Simulation summary

| Formula | Symmetry | System | lab value | Theory | Remark | Result |
|---|---|---|---|---|---|---|
| InGa3PSb3 | P3m1 | +1% uniaxial strain along [0001] | - | r2SCAN | - | length of lattice vector a 4.272 Å; cell length c 14.34 Å; density ρ 5.278 g/cc; avg. NN distance rNN 2.583 Å; shortest Ga–X distance (X in the first shell) 2.394 Å; d_max from Ga to its first coordination shell 2.691 Å |
| ZrAgGa2 | P4/mmm | - | - | PBEsol | - | enthalpy of formation -0.45 eV atom⁻¹ |
| SrPbHf2S5O | Imm2 | - | - | r2SCAN | - | me* 0.40 m₀ |
| Zn3In3AsP2Te3 | Cm | - | - | PBEsol | - | me* 0.04 m₀ |
| Y2VAsO8 | I-4m2 | - | - | r2SCAN | - | me* 2.16 m₀ |
| Na3PSe4 | Pmn2_1 | keeping the Ag3PSe4 lattice | - | r2SCAN | - | lowest optical-branch frequency at the BZ center (negative for an imaginary mode) 27.19 cm⁻¹ |
| ZnCd3Hg2Se4Te2 | Cm | - | - | HSE06 | - | me* 0.06 m₀ |
| Nb2Mn | I4/mmm | - | - | PET-OMat-S (machine-learned potential) | without LO-TO splitting | top zone-centre optical mode 241 cm⁻¹ |
| La2Au4Zn2GaSn | C222 | - | - | r2SCAN | - | length of lattice vector a 6.266 Å; cell parameter along the b axis 11.22 Å; cell length c 6.199 Å; density ρ 10.55 g/cc; avg. NN distance rNN 2.738 Å |
| Au2CdSiSe2Te2 | C2 | - | - | HSE06 | - | computed band gap 1.35 eV |
| TaPd | P4/nmm | (001) in-plane biaxial strain of +3% | - | PBEsol+SOC | - | DOS within ~0.2 eV of EF 0.623 states/eV per atom; mean carrier speed at the Fermi energy 3.982 10⁵ m/s |
| WSTe | R3m | (0001) in-plane biaxial strain of +1% | - | r2SCAN+D3(BJ) | - | strain component in the direction normal to (0001) -0.515 % |
| Ba2TiSnO6 | Fm-3m | - | - | HISS | - | computed direct band gap 5.358 eV |
| Ga2At3 | I4_1/amd | - | - | LDA | - | lowest optical-branch frequency at the BZ center (negative for an imaginary mode) -35.89 cm⁻¹ |
| w-BN | - | +2.4% [11-20] uniaxial strain, lateral dimensions fixed | BN (hexagonal (h-BN), P63/mmc): smallest direct gap 6.45 eV (film, doped, 300 K, photocurrent excitation spectroscopy) | TASK | - | computed direct band gap 9.393 eV |
| Sc2InY2N5 | C2/m | - | - | HSE06 | - | computed direct band gap 2.168 eV; directional harmonic mean hole mass ⟨1/mh*⟩⁻¹ 0.574 m₀ |